Computed values

formula & symmetry & case & lab value & theory & remark & ionization potential [eV] \\
\hline
InBP₂(11-20) & No. 160 & thickness t = 7.3 Å & - & HISS & doubtful: this k-mesh is coarse for a metal & 5.73 \\
Al₃GaP₃As(11-20) & No. 156 & thickness t = 9.7 Å & - & HISS & - & 6.32 \\
SrTiO3 & P21/m & (100) surface, 5.4 Å film & SrTiO3 (cubic perovskite, Pm-3m): ionisation energy 7.5 eV ((001) face, photoelectron spectroscopy) & GGA-PBEsol & - & 5.06 \\
CuC₄N₂H₄Cl₂ & No. 12 & ultrathin sheet, N = 3 layers & - & r2SCAN+D3(BJ) & - & 5.89 \\
Cd4ZnTe5 & I-4 & (100) surface, 5.1 Å film & - & r²SCAN & - & 5.56 \\
Zn₂HgS₃(11-20) & No. 160 & thickness t = 7.8 Å & - & r²SCAN & - & 6.22 \\
Ga₂PSb(110) & No. 122 & thickness t = 12.3 Å & - & r²SCAN & - & 5.10 \\
ReLaK₂N₄(100) & No. 82 & thickness t = 12.1 Å & - & GGA-PBEsol & - & 4.08 \\
Cd₃Mg₂Se₂Te₃(100) & No. 44 & thickness t = 4.5 Å & - & r2SCAN+rVV10 & - & 5.83 \\
HgZn2Te3 & Cc & (010) surface, 13.2 Å film & - & PBEsol+D3(BJ) & - & 5.14 \\
Zn5STe4 & Imm2 & (100) surface, 6.3 Å film & - & LDA & - & 5.52 \\
PbMn2Cl6 & P-31m & (10-11) surface, 12.4 Å film & - & HSE12s & - & 7.71 \\